{"compound": "tetragonal GeSi₅", "space_group": "I4̄m2, #119", "method": "PET-OMat-S (machine-learned potential)", "bulk modulus [GPa]": 83}
{"compound": "trigonal Rh-Co compound RhCo₂", "space_group": "P3̄m1, #164", "method": "PET-OMat-S (machine-learned potential)", "bulk modulus [GPa]": 188}
{"compound": "Sc2O2Te", "space_group": "I4/mmm", "method": "SevenNet-0 (machine-learned potential)", "bulk modulus [GPa]": 74}
{"compound": "rhombohedral magnesium cadmium oxide (MgCd₄O₅)", "space_group": "R3̄m, #166", "method": "MACE-MPA-0 (machine-learned potential)", "bulk modulus [GPa]": 126}
{"compound": "pyrite-type iron diselenide", "method": "PBE+D3(BJ)", "bulk modulus [GPa]": 137, "experiment": "FeSe2 (marcasite-type orthorhombic, Pnnm): bulk modulus = 121.6 GPa (single crystal, 300 K, single-crystal X-ray microdiffraction in diamond anvil cell)"}
{"compound": "monoclinic Zn₂MgSeTe₂", "space_group": "Cm, #8", "method": "GGA-PBEsol", "bulk modulus [GPa]": 47}
{"compound": "monoclinic Al₂GaN₂Sb", "space_group": "P2₁, #4", "method": "PET-OMat-S (machine-learned potential)", "bulk modulus [GPa]": 113}
{"compound": "rhombohedral Cr₃Li₂SeO₈", "space_group": "R3̄m, #166", "method": "PET-OMat-S (machine-learned potential)", "bulk modulus [GPa]": 117}
{"compound": "monoclinic aluminum scandium tantalum oxide (AlScTa₂O₈)", "space_group": "P2, #3", "method": "SevenNet-l3i5+D3(BJ) (machine-learned potential)", "bulk modulus [GPa]": 196}
{"compound": "hexagonal GaP (gallium phosphide)", "space_group": "P6̄m2, #187", "method": "r2SCAN+rVV10", "bulk modulus [GPa]": 44, "experiment": "GaP (cubic, F-43m): bulk modulus = 89 GPa"}
{"compound": "cubic KF (potassium fluoride)", "space_group": "Fm3̄m, #225", "method": "LDA", "bulk modulus [GPa]": 44, "experiment": "bulk modulus = 31.8 GPa (adiabatic)"}
{"compound": "HgCdSeTe", "space_group": "Amm2", "method": "PET-OMat-S (machine-learned potential)", "bulk modulus [GPa]": 40}